According to r²SCAN+D3(BJ), InB3N2As2 in Imm2 has a crystallographic density Dx of 4.288 g/cm³, an average nearest-neighbor distance ⟨dNN⟩ of 1.775 angstrom, a lattice parameter a of 3.159 angstrom, a lattice parameter b of 14.44 angstrom, a cell parameter along the c axis of 5.521 angstrom and a mean distance between the indium site and the 3 closest atoms of 2.071 angstrom.
According to DFT-PBE, ZnPb4S2Te3 in Cm has a crystallographic density Dx of 6.796 g/cm³, an average nearest-neighbor distance ⟨dNN⟩ of 2.864 angstrom, a lattice parameter a of 7.508 angstrom, a lattice parameter b of 4.421 angstrom, a cell parameter along the c axis of 19.80 angstrom and a cell angle beta (conventional cell) of 94.23 degrees.
According to DFT-PBEsol, CdLaLiAs2 in Pmmm has a crystallographic density Dx of 6.411 g/cm³, an average nearest-neighbor distance ⟨dNN⟩ of 2.792 angstrom, a lattice parameter a of 4.059 angstrom, a lattice parameter b of 4.133 angstrom, a cell parameter along the c axis of 6.301 angstrom and an average distance from the As site to its first coordination shell of 2.641 angstrom.
At the rVV10 level, ordered SnS0.5Te0.25Se0.25 in Pm shows a crystallographic density Dx of 5.319 g/cm³, an average nearest-neighbor distance ⟨dNN⟩ of 2.737 angstrom, a lattice parameter a of 4.697 angstrom, a lattice parameter b of 4.213 angstrom, a cell parameter along the c axis of 11.76 angstrom and a cell angle beta (conventional cell) of 90.35 degrees.
At the DFT-PBE level, CdPb3Se4 in R-3m shows a crystallographic density Dx of 7.694 g/cm³, an average nearest-neighbor distance ⟨dNN⟩ of 3.025 angstrom, a lattice parameter a of 4.315 angstrom, a cell parameter along the c axis of 42.16 angstrom and a mean distance between the cadmium site and the 6 closest atoms of 2.919 angstrom.
At the PBE+D3(BJ) level, ReTiS2Te2 in P-6m2 shows a crystallographic density Dx of 7.646 g/cm³, an average nearest-neighbor distance ⟨dNN⟩ of 2.575 angstrom, a lattice parameter a of 3.369 angstrom, a cell parameter along the c axis of 12.22 angstrom and a mean distance between the titanium site and the 6 closest atoms of 2.445 angstrom.
According to PBE+D3(BJ), ordered AlTe0.5Se0.5 in R3m has a crystallographic density Dx of 3.950 g/cm³, an average nearest-neighbor distance ⟨dNN⟩ of 2.549 angstrom, a lattice parameter a of 3.901 angstrom and a mean distance between the aluminum site and the 4 closest atoms of 2.565 angstrom.
According to DFT-PBEsol, CoHg3O4 in Cm has a crystallographic density Dx of 9.672 g/cm³, an average nearest-neighbor distance ⟨dNN⟩ of 1.981 angstrom, a lattice parameter a of 11.84 angstrom, a lattice parameter b of 6.396 angstrom, a cell parameter along the c axis of 8.126 angstrom and a cell angle beta (conventional cell) of 126.0 degrees.
In the lab, HgTe (F-43m) shows a density of 8.081 g/cm³ (single crystal, 290 K). According to DFT-PBEsol, wurtzite HgTe in P63mc has a crystallographic density Dx of 7.834 g/cm³, an average nearest-neighbor distance ⟨dNN⟩ of 2.825 angstrom, a lattice parameter a of 4.609 angstrom, a cell parameter along the c axis of 7.562 angstrom and a mean distance between the mercury site and the 4 closest atoms of 2.827 angstrom.
According to DFT-PBE, ordered Ga0.6Al0.4P0.4Sb0.6 in R3m has a crystallographic density Dx of 4.398 g/cm³, an average nearest-neighbor distance ⟨dNN⟩ of 2.516 angstrom, a lattice parameter a of 4.190 angstrom, a cell parameter along the c axis of 51.43 angstrom and a mean distance between the phosphorus site and the 4 closest atoms of 2.482 angstrom.
According to DFT-PBEsol, Ir4ScSr in F-43m ((001) biaxial strain, ε = +3%) has a crystallographic density Dx of 13.98 g/cm³, an average nearest-neighbor distance ⟨dNN⟩ of 2.736 angstrom, a min. Sr–1NN distance of 3.121 angstrom, a longest Sr–neighbour distance in the first coordination sphere of 3.267 angstrom and an out-of-plane strain ε⊥ for the (001) orientation of -3.925 %.
At the DFT-PBE level, BiAlMg10 in C2 shows a crystallographic density Dx of 2.890 g/cm³, an average nearest-neighbor distance ⟨dNN⟩ of 3.109 angstrom, a lattice parameter b of 5.479 angstrom and a mean distance between the aluminum site and the 12 closest atoms of 3.140 angstrom.
At the DFT-r2SCAN level, In4N3P in Pmm2 shows a crystallographic density Dx of 6.221 g/cm³, an average nearest-neighbor distance ⟨dNN⟩ of 2.222 angstrom, a lattice parameter a of 3.690 angstrom, a lattice parameter b of 7.450 angstrom, a cell parameter along the c axis of 5.168 angstrom and a mean distance between the phosphorus site and the 4 closest atoms of 2.482 angstrom.
According to DFT-PBEsol, ordered Ga0.5Al0.5N in P3m1 has a crystallographic density Dx of 4.744 g/cm³, an average nearest-neighbor distance ⟨dNN⟩ of 1.911 angstrom, a lattice parameter a of 3.147 angstrom, a cell parameter along the c axis of 10.18 angstrom and a mean distance between the gallium site and the 4 closest atoms of 1.938 angstrom.
Experimentally, FeNi (tetrataenite, P4/mmm) has a density of 8.275 g/cm³ (calculated from cell). At the DFT-PBE level, FeNi in I4_1/amd shows a crystallographic density Dx of 8.359 g/cm³, an average nearest-neighbor distance ⟨dNN⟩ of 2.513 angstrom, a lattice parameter a of 3.553 angstrom, a cell parameter along the c axis of 7.209 angstrom and a mean distance between the iron site and the 12 closest atoms of 2.525 angstrom.
As measured, NbN (P-6m2) has a = 2.95, c = 2.772 Å (WC type, N-deficient, NbN0.80-NbN0.90). As measured, NbN (NaCl type, Fm-3m) has a density of 8.4 g/cm³. At the DFT-r2SCAN level, WC-type niobium mononitride shows a crystallographic density Dx of 8.174 g/cm³, an average nearest-neighbor distance ⟨dNN⟩ of 2.230 angstrom, a lattice parameter a of 2.953 angstrom, a cell parameter along the c axis of 2.877 angstrom and a minimum Nb–neighbor distance d_min of 2.230 angstrom.
At the DFT-r2SCAN level, Zr3GeO8 in Amm2 shows a crystallographic density Dx of 5.924 g/cm³, an average nearest-neighbor distance ⟨dNN⟩ of 1.963 angstrom, a lattice parameter a of 3.613 angstrom, a lattice parameter b of 6.873 angstrom, a cell parameter along the c axis of 10.71 angstrom and a mean distance between the germanium site and the 4 closest atoms of 1.897 angstrom.
At the DFT-PBEsol level, Na3AsSe3 in P2_13 ((001) biaxial strain, ε = +1.2%) shows a crystallographic density Dx of 3.650 g/cm³, an average nearest-neighbor distance ⟨dNN⟩ of 2.655 angstrom, a min. Se–1NN distance of 2.419 angstrom, a longest Se–neighbour distance in the first coordination sphere of 2.420 angstrom and an out-of-plane strain ε⊥ for the (001) orientation of -0.948 %.
According to rev-vdW-DF2, WTaTe4 in P-6m2 has a crystallographic density Dx of 9.251 g/cm³, an average nearest-neighbor distance ⟨dNN⟩ of 2.770 angstrom, a lattice parameter a of 3.604 angstrom, a cell parameter along the c axis of 13.96 angstrom and a mean distance between the tellurium site and the 3 closest atoms of 2.770 angstrom.
Experimentally, BP (F-43m) has a density of 2.971 g/cm³ and a = 4.538 Å (zinc blende, single crystal, 100 K, single-crystal XRD). At the DFT-PBEsol level, c-boron monophosphide shows a crystallographic density Dx of 3.003 g/cm³, an average nearest-neighbor distance ⟨dNN⟩ of 1.958 angstrom, a lattice parameter a of 4.521 angstrom and a minimum B–neighbor distance d_min of 1.958 angstrom.
At the PBE+D3(BJ) level, PtMoS4 in P-6m2 shows a crystallographic density Dx of 6.475 g/cm³, an average nearest-neighbor distance ⟨dNN⟩ of 2.421 angstrom, a lattice parameter a of 3.245 angstrom, a cell parameter along the c axis of 11.79 angstrom and a mean distance between the platinum site and the 6 closest atoms of 2.419 angstrom.
Experiment gives BaTiO3 (Pm-3m) a density of 6.02 g/cm³ (cubic) and a = 4.01 Å (cubic perovskite, just above 120 C). According to DFT-PBEsol, cubic barium titanium oxide has a crystallographic density Dx of 6.179 g/cm³, an average nearest-neighbor distance ⟨dNN⟩ of 2.151 angstrom, a lattice parameter a of 3.972 angstrom and a mean distance between the titanium site and the 6 closest atoms of 1.986 angstrom.
According to DFT-PBEsol, MnAg2Sn in Fm-3m has a crystallographic density Dx of 9.149 g/cm³, an average nearest-neighbor distance ⟨dNN⟩ of 2.842 angstrom, a lattice parameter a of 6.563 angstrom and a mean distance between the manganese site and the 8 closest atoms of 2.842 angstrom.
Measurements on CdIn2Se4 (tetragonal pseudocubic, P-42m) find a density of 5.54 g/cm³. At the DFT-PBEsol level, cadmium indium selenide (CdIn2Se4) in Fmm2 shows a crystallographic density Dx of 5.572 g/cm³ and an average nearest-neighbor distance ⟨dNN⟩ of 2.614 angstrom.
At the DFT-PBEsol level, InRuLa2O6 in I4/m shows a crystallographic density Dx of 7.568 g/cm³, an average nearest-neighbor distance ⟨dNN⟩ of 2.114 angstrom, a lattice parameter a of 5.631 angstrom, a cell parameter along the c axis of 8.163 angstrom and a mean distance between the indium site and the 6 closest atoms of 2.113 angstrom.
At the DFT-PBEsol level, MoMnBa2O6 in Fm-3m ((001) biaxial strain, ε = +1.5%) shows a crystallographic density Dx of 6.651 g/cm³, an average nearest-neighbor distance ⟨dNN⟩ of 2.132 angstrom, a min. Mn–1NN distance of 1.968 angstrom, a longest Mn–neighbour distance in the first coordination sphere of 2.117 angstrom and an out-of-plane strain ε⊥ for the (001) orientation of -2.084 %.
According to DFT-PBEsol, Mg2CdZnS4 in R-3m has a crystallographic density Dx of 4.175 g/cm³, an average nearest-neighbor distance ⟨dNN⟩ of 2.582 angstrom, a lattice parameter a of 3.681 angstrom, a cell parameter along the c axis of 36.07 angstrom and a mean distance between the sulfur site and the 6 closest atoms of 2.604 angstrom.
At the DFT-PBEsol level, Zr4GeO10 in R-3m shows a crystallographic density Dx of 6.302 g/cm³, an average nearest-neighbor distance ⟨dNN⟩ of 2.130 angstrom, a lattice parameter a of 3.555 angstrom, a cell parameter along the c axis of 43.16 angstrom and a mean distance between the germanium site and the 8 closest atoms of 2.095 angstrom.
According to DFT-PBE, TiCa2SbO6 in P4/mmm has a crystallographic density Dx of 4.436 g/cm³, an average nearest-neighbor distance ⟨dNN⟩ of 2.116 angstrom, a lattice parameter a of 4.013 angstrom, a cell parameter along the c axis of 8.038 angstrom and a mean distance between the antimony site and the 6 closest atoms of 2.032 angstrom.
At the DFT-PBE level, In3CuNi in P3m1 shows a crystallographic density Dx of 8.140 g/cm³, an average nearest-neighbor distance ⟨dNN⟩ of 2.669 angstrom, a lattice parameter a of 4.529 angstrom, a cell parameter along the c axis of 5.359 angstrom and an average distance from the In site to its first coordination shell of 2.981 angstrom.
At the DFT-PBE level, ordered Sr0.5Ba0.5RuO3 in Fm-3m ((001) biaxial strain, ε = -4.5%) shows a crystallographic density Dx of 7.007 g/cm³, an average nearest-neighbor distance ⟨dNN⟩ of 2.112 angstrom, a min. Ru–1NN distance of 1.913 angstrom, a longest Ru–neighbour distance in the first coordination sphere of 2.117 angstrom and an out-of-plane strain ε⊥ for the (001) orientation of 5.717 %.
At the DFT-r2SCAN level, Cd2AsCl in P-6m2 shows a crystallographic density Dx of 5.749 g/cm³, an average nearest-neighbor distance ⟨dNN⟩ of 2.830 angstrom, a lattice parameter a of 4.068 angstrom, a cell parameter along the c axis of 6.756 angstrom and a mean distance between the chlorine site and the 6 closest atoms of 3.037 angstrom.